Simulation summary

DFT-HSE06 gives tetragonal AgBaGe2Mg (space group I-4m2, No. 119) a theoretical band gap of 0.00 eV.

MACE-MPA-0 (machine-learned potential) predicts that orthorhombic LuN2OTa (space group Pmc21, No. 26) has a lowest optical phonon at the zone centre (negative if imaginary) of 84.57 cm⁻¹.

DFT-r2SCAN gives Sc2InN3 (space group Immm) (at 5 GPa) a longest distance from Sc to its first shell of neighbours of 2.267 Å and a change in volume of -2.324 %.

rMS-RPBEl predicts that trigonal AsGa8P7 (space group P3m1, No. 156) (remark: doubtful: it includes the strain energy of another functional's geometry) has a formation energy of -0.38 eV/atom.

r2SCAN+D3(BJ) gives rhombohedral S2W (-0.8% strain applied along the [1-100] axis) an energy relative to the unstrained cell of 0.879 meV/atom and a uniaxial stress, positive in tension of -1.968 GPa.

HISS gives orthorhombic CuO3Sr2 (space group Immm, No. 71) (+1% strain applied along the [001] axis) a volume of 14.4 Å³/atom. In experiments on unstrained CuO3Sr2 (Immm), the volume is 14.54 Å³/atom (diffraction).

optB86b-vdW gives Ga3B2As5 (space group R3m) a volume of 19.4 Å³/atom.

DFT-PBEsol predicts that Ti2Mo3WC3 (space group P3m1) has a resistivity at 300 K of 23.1 μΩ cm.

DFT (LDA) gives rock-salt BaTe (space group Fm-3m) a theoretical band gap of 1.73 eV.

DFT-r2SCAN predicts that rhombohedral Hg3MgTe5Zn (space group R3m, No. 160) (pressurized to 6 GPa) (remark: without LO-TO splitting) has a highest zone-center phonon of 311 cm-1.

DFT-PBEsol predicts that tetragonal GeTiV (space group I4/mmm, No. 139) has a bulk modulus of 163 GPa.

HSE06+D3(BJ) gives orthorhombic Au2SnTe3 (space group Cmc21, No. 36) a density of states within about 0.4 eV of the Fermi level of 0.075 states/eV per atom.